Computed values

compound & space group & case & measured & method & remark & result \\
\hline
CuAu-type NiPt & - & - & - & DFT (PBEsol) & - & volume 12.8 Å³/atom \\
Cu2O & Pn-3m & (111) surface, 9.8 Å film & ionisation energy 5.54 eV (cuprite, simple cubic, (111) face, 300 K, photoemission with 6 eV laser light) & PBEsol+D3(BJ) & - & ionization potential 4.87 eV \\
NaSbTe₂ & R3̄m & (112̄0)-oriented surface, thickness t = 4.4 Å & - & PBE0@PBE & - & electron affinity 2.51 eV \\
Li3Ag & P63/mmc & (0001) surface, 4.6 Å film & - & PET-OMAD-S (machine-learned potential) & - & surface energy 0.60 J/m2 \\
ordered Sn₀.₂₅Si₀.₂₅Ge₀.₅ & R3m & neutral missing Sn atom, 28 atoms/cell & - & DFT (PBE) & - & density of states within about 0.4 eV of the Fermi level 0.253 states/eV per atom \\
ordered Si₀.₇₅Sn₀.₂₅ & P4̄m2 & neutral antisite Si on the Sn sublattice, biaxially strained by +1.6% in the (001) plane, cell of 32 atoms & - & DFT (PBE) & - & computed widest gap near the Fermi level 0.396 eV; computed gap between filled and empty levels 0.396 eV \\
SnSSe & Cm & Sb at the Se position (site 4 of 4), 1 out of 8 & - & PBE+D3(BJ) & - & substitution energy 1.56 eV \\
Pt4O4SeS3 & P3m1 & - & - & rVV10 & - & hole mass (harmonic mean over directions) 0.594 m_e; shear modulus (Hill average) 45.89 GPa; Young's modulus (Hill average) 115.7 GPa; elastic constant C11 235.6 GPa; elastic constant C12 74.72 GPa; elastic constant C13 43.02 GPa \\
rock-salt LaS & Fm-3m & (001) surface, 8.7 Å film & - & PET-OMat-S (machine-learned potential) & - & surface energy 0.49 J/m2 \\
Ba₃Cd₂As₄ & C2/m & (010)-oriented surface, thickness t = 4.7 Å & - & DFT (PBE) & - & electron affinity 2.46 eV \\
PbZnSSe & P3m1 & (112̄0)-oriented surface, thickness t = 7.9 Å & - & MS2 & doubtful: the cells may differ in a second way, such as a distortion that only some of them made, so their differences needn't come from the stated change & computed smallest direct gap 1.735 eV \\
WReO₆ & P4/mmm & neutral missing Re atom, 32 atoms/cell & - & DFT (PBE) & doubtful & density of states within about 0.4 eV of the Fermi level 0.447 states/eV per atom \\
Zr₃NbC₄ & R3̄m & (112̄0)-oriented surface, thickness t = 6.6 Å & - & DFT (r2SCAN) & - & density of states within about 0.2 eV of the Fermi level 0.336 states/eV per atom \\
Hf₂ZrS₆ & C2/m & free-standing 2D crystal, 2-layer & - & PBE+D3(BJ) & - & electron affinity 5.28 eV \\
TiHf2NbO8 & Pmmm & neutral Ti-on-Hf antisite (site 1 of 2), 36-atom cell & - & DFT (r2SCAN) & - & density of states within about 0.4 eV of the Fermi level 0.210 states/eV per atom \\
Li2H2SeO5 & P21 & - & - & DFT (PBEsol) & - & mean distance from Se to its 4 nearest neighbours 1.663 Å \\
ordered Al₀.₇₅In₀.₂₅Sb & P4̄3m & - & - & DFT (PBE) & - & lattice constant a 6.327 Å \\
NbWO₄ & Cmmm & (010)-oriented surface, thickness t = 14.1 Å & - & DFT (LDA) & - & density of states within about 0.2 eV of the Fermi level 0.491 states/eV per atom \\
Sc₃BiSb₄Se₄Te₈ & - & free-standing 2D crystal & - & MACE-MPA-0 (machine-learned potential) & - & energy of mixing from BiSbSeTe2 and ScSbSeTe2 as such sheets -2.441 meV/atom \\
ordered In₀.₂₅Ga₀.₇₅Se & Cm & free-standing 2D crystal, 2-layer & - & PET-MAD-S 1.6+D3(BJ) (machine-learned potential) & - & cleavage energy 0.30 J/m2 \\
lithium cuprate & Immm & - & - & DFT (PBEsol) & - & density of states within about 0.2 eV of the Fermi level 0.604 states/eV per atom \\
Zn₂Te₃O₈ & C2/c & (001)-oriented surface, thickness t = 5.8 Å & - & MACE-MPA-0 (machine-learned potential) & - & surface energy 0.35 J/m2 \\
Ti & - & (0001) film, about 9 Å thick, with Nb for the outermost Ti & - & WC & - & work function 4.90 eV \\
ordered Ge₀.₄Si₀.₆ & C2/m & (001)-oriented surface, H-passivated thin film, t = 16.1 Å & - & HSE06@PBE & - & computed smallest direct gap 1.638 eV \\